At the PET-OMAD-S (machine-learned potential) level, Al3BN2P2 in No. 115 shows a Hill shear modulus of 72.86 GPa, an isotropic Young's modulus in the Voigt–Reuss–Hill (VRH) scheme of 187.4 GPa, a second-order elastic constant C11 of 234.4 GPa, a second-order elastic constant C12 of 79.60 GPa, a second-order elastic constant C13 of 115.4 GPa and a second-order elastic constant C33 of 227.4 GPa. At the PBEsol level, InBiS2 in No. 12 shows an electronic density of states near the Fermi level (within about 0.4 eV) of 0.142 states/eV per atom. At the HSE06 level, SrMgTl2Cl6 in No. 148 (remark: doubtful) shows an electron effective mass m* of 0.68 m0. At the LDA level, NbAs (niobium arsenide) in No. 109 (remark: without LO-TO splitting) shows a highest-frequency Γ mode without LO–TO splitting of 276 cm⁻¹. As measured, it has a highest zone-centre phonon of 268 cm⁻¹ (at room temperature, by Raman spectroscopy, on a single crystal). At the PBEsol level, TiCd2 in No. 129 shows a bulk modulus of 83 GPa. At the PBEsol level, RbAgMg2Sb2 in P4mm shows an electronic density of states near the Fermi level (within about 0.4 eV) of 0.201 states/eV per atom. According to LDA, Sr2AsCl in No. 166 (remark: without LO-TO splitting) has a highest-frequency Γ mode without LO–TO splitting of 169 cm⁻¹. At the r²SCAN level, TiCrSe2 in P-31m (remark: doubtful: it relaxed to a cell whose proportions differ from the given one's by over 8%) shows a total magnetic moment per atom of 1.42 μB/atom. At the r²SCAN level, ScInZnSe3 in Cmcm (-1% biaxial strain in the (010) plane) shows a unit cell dimension a of 3.900 Å, a cell parameter along the b axis of 14.63 Å, a c-axis length of 10.33 Å, a mass per unit volume of 5.207 g cm⁻³, a ⟨dNN⟩ of 2.630 Å and a min. Se–1NN distance of 2.412 Å. According to AK13, Ba2GaNbO6 in Fm-3m (remark: doubtful) has an orientationally averaged effective hole mass (harmonic average) of 1.567 m0. According to PBEsol, Cu5Si in P-62m (-1% uniaxial strain along [11-20]) (remark: without LO-TO splitting) has a highest-frequency Γ mode without LO–TO splitting of 298 cm⁻¹. At the HSE06 level, MnPt4 in No. 87 (remark: not the ground state; without LO-TO splitting) shows a highest-frequency Γ mode without LO–TO splitting of 207 cm⁻¹. According to PBEsol+D3(BJ), Ba4Ge2SeS7 in No. 1 (remark: doubtful: it includes the strain energy of another functional's geometry) has a formation energy of -1.68 eV per atom. According to WC, ordered Ge0.5Si1.5C3 in No. 8 (at 10 GPa) has an electronic density of states near the Fermi level (within about 0.2 eV) of 0.145 states/eV per atom. At the MS2 level, Al3P2As in No. 156 (at 3 GPa) shows a calculated lowest direct bandgap of 2.846 eV. According to PET-OMAD-S (machine-learned potential), ScAgTiS4 in No. 74 has a Hill shear modulus of 24.71 GPa, an isotropic Young's modulus in the Voigt–Reuss–Hill (VRH) scheme of 67.30 GPa, a ν_VRH of 0.362, a polycrystalline longitudinal sound velocity of 5.388 km s⁻¹, a vt (polycrystal) of 2.509 km s⁻¹ and a Debye temperature from elastic constants of 310.5 K. At the GFN1-xTB (tight binding) level, NbWSSe3 in P3m1 shows a lowest ω_opt(Γ) (< 0 if imaginary) of 13.62 cm⁻¹. According to PET-OMat-S (machine-learned potential), PrAuPb in No. 186 has a bulk modulus of 64 GPa. According to MACE-MPA-0 (machine-learned potential), Zn2HgSTe2 in Imm2 (on the lattice of Cd2HgSTe2) (remark: without LO-TO splitting) has a highest-frequency Γ mode without LO–TO splitting of 194 cm⁻¹. At the PBEsol level, Mg2Hf2AsP3 in No. 6 (at 3 GPa) (remark: without LO-TO splitting) shows a highest-frequency Γ mode without LO–TO splitting of 341 cm⁻¹. According to DD-RSH-CAM, CsRbO2 in C2221 has a calculated band-gap energy of 5.63 eV. According to PBEsol, Ta2W2CN3 in No. 6 has an electronic density of states near the Fermi level (within about 0.2 eV) of 0.248 states/eV per atom, a Hill shear modulus of 249.6 GPa, an isotropic Young's modulus in the Voigt–Reuss–Hill (VRH) scheme of 614.8 GPa, a ν_VRH of 0.231, a polycrystalline longitudinal sound velocity of 6.761 km s⁻¹ and a vt (polycrystal) of 3.997 km s⁻¹. According to PBEsol, MgLa2InN in No. 123 (remark: doubtful) has a c-axis Drude plasma frequency of 2.554 eV. According to PET-OMAD-S (machine-learned potential), CdSiP2 in I-42d has a second-order elastic constant C44 of 49.70 GPa, a Γ-point frequency of the computational cell's topmost phonon branch of 472.0 cm⁻¹, a ν_VRH of 0.299, a polycrystalline longitudinal sound velocity of 5.728 km s⁻¹, a vt (polycrystal) of 3.069 km s⁻¹ and a Debye temperature from elastic constants of 370.4 K. Experiment gives it a Debye temperature of 282 K (chalcopyrite).